With LDA, we obtain for 2H-CuScO2 [P63/mmc] an average volume per atom of 12 Å^3/atom. Experiment gives it a volume of 12.78 Å³/atom (200 K, diffraction).

Calculations on Heusler MgNi₂In [Fm3̄m, no. 225] with PBE yield an average volume per atom of 15 Å^3/atom.

With PBEsol, we obtain for KHg [P-1] (+3% biaxial strain in the (001) plane, other dimensions held) an average nearest-neighbor distance ⟨d_NN⟩ of 3.282 angstrom, a minimum distance from K to its nearest neighbors of 3.524 angstrom and a maximum first-shell K–neighbour separation r_max of 4.363 angstrom.

Calculations on Ga₂AlAs₃ [Imm2, no. 44] (+2% (001) biaxial strain) with GW (G0W0@PBE) yield a theoretical VBM–CBM gap of 1.5 eV.

Calculations on TaNb3C2N2 [Pmm2] (-2.25% biaxial strain in the (100) plane) with MACE-MPA-0 (machine-learned potential) yield a total energy per atom referenced to zero strain of 20.37 meV atom⁻¹ and a mean in-plane stress σ_∥ (positive = tensile) of -13.37 GPa.

With PBE+D3(BJ), we obtain for Hf4SSe6Te [Pm] (+2.4% biaxial strain in the (001) plane) a lattice parameter a of 6.580 angstrom, a lattice parameter b of 3.804 angstrom, a lattice constant c of 12.19 angstrom, a theoretical density of 7.335 g/cm³, an average nearest-neighbor distance ⟨d_NN⟩ of 2.663 angstrom and a minimum distance from S to its nearest neighbors of 2.555 angstrom.

Calculations on NiAl₇ [Cmmm, no. 65] (uniaxially strained by -3% along [100]) with PBE yield a near-Fermi-level density of states (DOS, window half-width ≈ 0.2 eV) of 0.400 states/eV per atom, a total energy per atom referenced to zero strain of 4.551 meV atom⁻¹ and a uniaxial stress (tension positive) of -2.770 GPa.

With HSEsol, we obtain for Ga₂SeS [P6̄m2, no. 187] (at a pressure of 3 GPa) a theoretical direct band gap of 2.031 eV.

Calculations on Li2SbNbO6 [R-3] (+2% uniaxial strain along [11-20], other dimensions held) with r2SCAN (remark: doubtful) yield an average electron effective mass of 0.70 m_0.

Calculations on Ba2OS [R-3m] (+1% biaxial strain in the (0001) plane) with PBEsol yield a lattice parameter a of 4.190 angstrom, a lattice constant c of 20.44 angstrom, a theoretical density of 5.172 g/cm³, an average nearest-neighbor distance ⟨d_NN⟩ of 2.899 angstrom, a minimum distance from Ba to its nearest neighbors of 2.833 angstrom and a maximum first-shell Ba–neighbour separation r_max of 3.096 angstrom.

With SevenNet-0 (machine-learned potential), we obtain for InGaO₂ [R3m, no. 160] (remark: doubtful: it includes the strain energy of another functional's geometry) a formation energy per atom of -1.4 eV per atom.

With PBE, we obtain for rock-salt PbS (-1% (001) biaxial strain) a total energy per atom referenced to zero strain of 2.456 meV atom⁻¹ and a mean in-plane stress σ_∥ (positive = tensile) of -1.471 GPa.